LaPO₄ (lanthanum phosphate) (P2₁/c), with r2SCAN cell and atomic positions | G₀W₀@HSE06 | theoretical E_g: 9.74 eV; vs experimental value: band gap 8.7 eV
CsGdCdSe₃ (Cmcm), structure from r2SCAN with the rVV10 vdW correction | r2SCAN+rVV10 with independent particles and HSE06's gap, where absorption reaches 1 per μm | theoretical E_g,opt: 3.25 eV; vs experimental value: band gap 2.54 eV (single crystal, (001) face)
C15 LuRh₂ (Fd3̄m) | vdW-DF3-opt2 | magnetization M: 0.00 Bohr magnetons per atom
Gd₂CuO₄ (gadolinium cuprate) (I4/mmm) | PBEsol+U (remark: on the crystal relaxed again in that, with a U of 7 eV on Cu) | ε_∞: 6.94; vs experimental value: electronic permittivity 5.9 (single crystal, in the basal plane, 300 K, infrared reflectance)
braunite Mn₇SiO₁₂ | r2SCAN+D4 | theoretical E_g: 0.40 eV
Cd₂SnO₄ (cadmium stannate) (Pbam) | r2SCAN+D4 | heat of formation: -1.60 eV atom⁻¹
L12 Cu3Au (Pm-3m) | PBE0 | B_0: 137 GPa; vs experimental value: bulk modulus 152 GPa
A15 V3Ge (Pm-3n) | r2SCAN+D4 | C33: 299 GPa | C44: 62.7 GPa | C66: 62.7 GPa; vs experimental value: C44 69.78 GPa (single crystal, 300 K, ultrasonic pulse technique)
K₂FeGe₃Se₈ (P2₁) | r2SCANh | Fe spin magnetic moment m_s: 3.44 Bohr magnetons
PdSe (palladium(II) selenide) (P4₂/mbc) | rev-vdW-DF2 | mean atomic volume: 20.2 Å³ per atom; vs experimental value: volume 19.50 Å³/atom (153 K, diffraction)
BaGd₂ZnO₅ (Pnma) | revPBE+D3 | ε_∞: 4.81
In₂BP₃O₁₂ (P6₃/m) | r2SCAN+rVV10 | heat of formation: -2.35 eV atom⁻¹
RbPSe6 (Pca21) | r2SCAN meta-GGA | lattice constant a: 12.009 Å | b-axis length: 6.982 Å | unit-cell parameter c: 11.680 Å; vs experimental value: a = 11.776, b = 6.858, c = 11.46 Å (293 K, diffraction, on the paper's own axes)
AlB2-type uranium diboride | DFT-LDA | lattice constant a: 3.027 Å | unit-cell parameter c: 3.979 Å; vs experimental value: a = 3.129, c = 3.989 Å (hexagonal)
MnIrSn (F4̄3m) | r2SCAN+D4 | Mn spin magnetic moment m_s: 3.89 Bohr magnetons
spinel ZnCr2S4 (Fd-3m) | optB86b-vdW | Cr spin magnetic moment m_s: 2.60 Bohr magnetons
LiBa₄Ga₅Se₁₂ (P4̄2₁c), structure from r2SCAN with the rVV10 vdW correction | an optimally tuned hybrid with spin-orbit coupling | theoretical E_g: 3.51 eV
TbMnO3 (Pnma) | r2SCANh (remark: 4f levels left out) | theoretical E_g: 2.18 eV; vs experimental value: smallest direct gap 1.7 eV (single crystal, 295 K, ellipsometry)
Bi2WO6 (Pca21) | optB86b-vdW | heat of formation: -1.86 eV atom⁻¹; vs experimental value: formation enthalpy -1441 kJ/mol, or -1.659 eV/atom (oxide-melt solution calorimetry)
ammonium chloride phase III | r2SCANh | theoretical direct band gap: 6.47 eV
Tb₃Fe₅O₁₂ garnet | BEEF-vdW | aggregate shear modulus: 66.7 GPa | aggregate Young's modulus: 173 GPa | aggregate Poisson's ratio: 0.300 | C11: 233 GPa | C12: 99.5 GPa | C13: 99.5 GPa
RbPb₂Br₅ (I4/mcm) | DFT (PBEsol) | heat of formation: -1.13 eV atom⁻¹
honeycomb sodium iridate | r2SCAN+D3 (remark: in its own antiferromagnetic order) | magnetization M: 0.00 Bohr magnetons per atom
cubic europium(II) fluoride | optB88-vdW | lattice constant a: 5.824 Å; vs experimental value: a = 5.84 Å (powder diffraction)